When a (101)-oriented Hf₄FePt surface in P4/mcc, no. 124 (4.2 Å film) is calculated with r2SCAN+rVV10, the calculated band gap is 0.00 eV.
We ran r2SCAN meta-GGA on Ba₃SiGe₂O₉ in R3̄m, no. 166 and found that its volume is 12.8 Å³ per atom.
When rhombohedral KNbO3 in R3m is calculated with HSE06 hybrid DFT, the calculated widest gap near the Fermi level is 3.688 eV and the calculated gap between filled and empty levels is 3.688 eV.
We ran DFT (PBEsol) on PdIn₂ in I4/mcm, no. 140 and found that its bulk modulus is 92 GPa.
When chromium tetraboride (CrB₄) in Immm, no. 71 is calculated with SOGGA11, the volume is 7.6 Å³ per atom. In experiments on it, the volume is 7.45 Å³/atom (diffraction).
When CoPdPt₂Cu₁₀ in Pm, no. 6 is calculated with EAM (force field), the transverse speed of sound in a polycrystal is 1.857 km/s and the elastic Debye temperature is 269.5 K.
When a (010)-oriented Sr₂AuIn₃ surface in Cm, no. 8 (9.7 Å film) is calculated with DFT (PBEsol), the work function is 3.67 eV.
When a substitutional Au impurity at the Zn site (Au_Zn) (12-fold site) in Zr₃Zn₃N in Fd3̄m, no. 227 (1 in 12) is calculated with rev-vdW-DF2, the density of states within about 0.4 eV of the Fermi level is 0.671 states/eV per atom.
We ran r2SCAN meta-GGA on a (001)-oriented HfZrSn surface in Pnma, no. 62 (13.6 Å film) and found that its calculated band gap is 0.00 eV.
When a substitutional Bi impurity at the vanadium site (Bi_V) in Zr₃VN₄ in R3̄m, no. 166 (1 in 4) is calculated with DFT (PBEsol), the lattice constant a is 3.207 Å, the lattice constant c is 30.98 Å, the mean distance from the doped site to its 6 nearest neighbours is 2.328 Å and the change in volume per atom is 4.996 %.
We ran r2SCAN meta-GGA on a substitutional F impurity at the C site (F_C) in Nb₃Al₂C in P4₁32, no. 213 (1 in 4) and found that its calculated gap between filled and empty levels is 0.000 eV.
We ran vdW-DF3-opt1 on a substitutional Te impurity at the S site (Te_S) in ordered Hg₀.₅Zn₀.₅C₂N₂S₂ in P1, no. 1 (1 in 8) (remark: doubtful: it relaxed to a cell whose proportions differ from the given one's by over 8%) and found that its calculated widest gap near the Fermi level is 1.896 eV and its calculated gap between filled and empty levels is 1.896 eV.